First-principles data

1. Mn<sub>2</sub>CrCo (#25): PET-OMat-S (machine-learned potential) volume per atom 10.8 Å³/atom
2. Co4GeSi3 (P21), +1% uniaxial strain along [001]: PET-OMat-S (machine-learned potential) volume per atom 11.3 Å³/atom
3. ZnHgSeTe (R3m): GGA-PBEsol volume per atom 28.3 Å³/atom
4. cubic BAs (F-43m): r2SCAN+D3(BJ) volume per atom 13.5 Å³/atom; vs measured: volume 13.63 Å³/atom (diffraction)